compound, symmetry, case, theory, result, expt.
A15 GaCr3, -, lattice fixed to that of V3Ga, DFT-PBEsol, total magnetic moment per atom 0.0 Bohr magnetons per atom, -
Zn2MgO3, Cmc21, "Cmc21-type order, 33% pairs of dissimilar atoms", MACE-MPA-0+D3(BJ) (machine-learned potential), atomic volume 12 Å³/atom, -
In6Au4K, P-6m2, -, DFT-r2SCAN, DOS near EF (about ±0.4 eV) 0.318 states/eV per atom, -
WC-type niobium nitride, P-6m2, -, optB88-vdW, DOS near EF (about ±0.2 eV) 0.119 states/eV per atom, -
VHfN2, P-6m2, -, PET-OMAD-S (machine-learned potential), lowest zone-center optical phonon frequency (negative if imaginary) 168.4 cm^-1, -
CrTi3ZrN5, I4mm, "-2.4% biaxial strain in the (001) plane, other dimensions held", r2SCAN+rVV10, total magnetic moment per atom 0.2 Bohr magnetons per atom, -
CdZn3Se2Te2, Pm, at 1 GPa, r2SCAN+D4, calculated band gap Eg 1.2 eV, -
Ga3PAs2, P63mc, -, revPBE, relative energy vs. the P3m1 ordering with 17% heteroatomic pairs 0.235 meV per atom, -
Pd, Fm-3m, -, DFT-PBE, atomic volume 15 Å³/atom, volume 14.71 Å³/atom (diffraction)
GaCrO3, R3c, -, MACE-MPA-0 (machine-learned potential), atomic volume 10 Å³/atom, -
GeSi7C8, R3m, -, DFT-r2SCAN, hole effective mass (harmonic mean over directions) 0.594 m₀, -
β-LiAl, Fd-3m, -, DFT-PBEsol, DOS near EF (about ±0.2 eV) 0.178 states/eV per atom; mean Fermi velocity ⟨vF⟩ 5.497 10⁵ m/s; ħω_p (directional average) 3.025 eV; ρ × λ (directional average) 30.90 10⁻¹⁶ Ω m², -